Computed values

HSE06+D3(BJ) run on In3Se4 (R-3m, no. 166), Ir substitutional on In (6-fold site), substitution level 1/12 (remark: doubtful) finished: energy of substitution = 1.08 eV
HSE12 run on Y5Si3 (P63/mcm, no. 193), Ni substitutional on Si, substitution level 1/12 finished: DOS within ~0.4 eV of E_F = 0.437 states/eV per atom
PET-OMAD-S+D3(BJ) (machine-learned potential) run on TiSn4S5Se5 (Cm) (remark: doubtful: it relaxed to a cell whose proportions differ from the given one's by over 8%) finished: Hill-averaged shear modulus G_H = 24.12 GPa, isotropic Young's modulus in the Voigt–Reuss–Hill (VRH) scheme = 61.35 GPa, isotropic Poisson ratio (VRH) = 0.272
LDA run on Cs2TaBr4I2 (I4/mmm, no. 139) finished: ΔH_f = -1.55 eV atom⁻¹
PBEsol+SOC run on Co2AlSi2 (P-3m1, no. 164), As substitutional on Co, 16.7% As-doped finished: DOS within ~0.4 eV of E_F = 0.353 states/eV per atom
LDA run on Ga2Se3 (C2/m, no. 12), sheet, 2 ML finished: electron affinity (EA) = 4.34 eV
AM05 run on Ag6GeSO8 (I41/amd) finished: computed maximum gap around the Fermi energy = 0.548 eV, computed energy gap between occupied and unoccupied states = 0.067 eV
HSE06 run on AgNCO (P21/m, no. 11), As substitutional on Ag, substitution level 1/8 (remark: doubtful: it includes the strain energy of another functional's geometry) finished: energy of substitution = 1.93 eV
PBEsol run on InAl3N3As (Pm, no. 6), Te substitutional on As, substitution level 1/4 finished: DOS within ~0.4 eV of E_F = 0.103 states/eV per atom
TASK run on BaMgSiS4 (P21/m, no. 11), Al substitutional on Mg, substitution level 1/4 finished: total spin moment per cell = 1 μB, largest on-site spin moment = 0.290 μB
optB88-vdW run on Sc2ZrZn (P4/mmm, no. 123), (1 1 0) face, 6.8 Å thin film (remark: doubtful: it includes the strain energy of another functional's geometry) finished: γ_surf = 1.41 J/m^2
v2-sregTM run on MgRh3In2 (Cmmm), (010) surface, 6.7 Å film finished: DOS within ~0.2 eV of E_F = 0.558 states/eV per atom
PBEsol run on cubic Hf3N4 (I-43d, no. 220), Mn substitutional on Hf, 4.17% Mn-doped (remark: doubtful: the moment doesn't fit the electron count, so bands are partly filled on this k-mesh) finished: total spin moment per cell = 3.222 μB, largest on-site spin moment = 2.866 μB
r2SCAN run on TlBiSSe (R3m, no. 160), Pt substitutional on Tl, substitution level 1/7 finished: energy of substitution = 2.05 eV
r2SCAN+rVV10 run on CrPt2Ni (P4/mmm, no. 123) finished: ΔH_f = -0.28 eV atom⁻¹
MACE-MPA-0 (machine-learned potential) run on Mg2PN3 (Cmc21, no. 36), Ti substitutional on Mg, substitution level 1/12 finished: energy of substitution = 0.52 eV
PBEsol run on CoPd8 (I4/mmm, no. 139) finished: mass per unit volume = 11.84 g/cc, mean nearest-neighbor separation = 2.678 Å, a-axis length = 8.168 Å, c-axis lattice parameter = 3.828 Å, mean bond length at the Pd site for 12-fold coordination = 2.721 Å
HSE06 run on Cd2Si2SbPAs2 (C2, no. 5) finished: ΔH_f = -0.15 eV atom⁻¹
PBEsol run on spinel Sc2MnS4 (remark: not the ground state) finished: computed maximum gap around the Fermi energy = 0.355 eV, computed energy gap between occupied and unoccupied states = 0.355 eV
vdW-DF-cx run on anticotunnite Li2O, As substitutional on O, substitution level 1/16 finished: computed maximum gap around the Fermi energy = 3.595 eV, computed energy gap between occupied and unoccupied states = 0.369 eV [measured: undoped Li2O (Fm-3m): band gap = 8.0 eV]
HSE06 run on MgCdZnSe3 (P3m1, no. 156), neutral Se vacancy defect (next to 3 Cd and 1 Zn), pure-element reservoirs, 48-atom supercell (remark: doubtful: it includes the strain energy of another functional's geometry) finished: ΔE_f = 2.88 eV
PBEsol run on MoZn3 (P63/mmc) finished: volume per atom = 13.8 Å^3/atom
WC run on MoFe2Pt3 (P4/mmm, no. 123), (1 1 0) face, 7.6 Å thin film (remark: doubtful: it includes the strain energy of another functional's geometry) finished: γ_surf = 2.76 J/m^2
PET-OMat-S (machine-learned potential) run on TaCo2Al (Fm-3m, no. 225), Pb substitutional on Al, substitution level 1/8 finished: energy of substitution = 3.04 eV
PET-OMat-S (machine-learned potential) run on Mg4SeSTe2 (I-4, no. 82) finished: ΔH_f = -1.09 eV atom⁻¹
r2SCAN+D3(BJ) run on Mg8Bi (I4/mmm, no. 139), (1 1 0) face, 13.7 Å thin film finished: computed E_g = 0.00 eV
HSE06 run on Mg6Y6PdPtAg2Al2 (P-6) finished: DOS within ~0.4 eV of E_F = 0.505 states/eV per atom
r2SCAN run on MgPb7Se8 (C2/m, no. 12) finished: computed E_g = 0.86 eV
r2SCAN+SOC run on Au2Cu3Al2 (C2/m, no. 12), (0 0 1) face, 6.3 Å thin film finished: DOS within ~0.2 eV of E_F = 0.423 states/eV per atom
r2SCAN run on LiCl (P63/mmc, no. 194) finished: ΔH_f = -2.07 eV atom⁻¹ [measured: LiCl (NaCl structure, Fm-3m): formation enthalpy = -96 kcal/mol (298 K)]
HSE06 run on ordered Ga0.125Al0.875Sb (Pmm2, no. 25) finished: computed E_g = 1.50 eV
r2SCAN run on MgSc2N (P63/mmc, no. 194) finished: computed E_g = 0.00 eV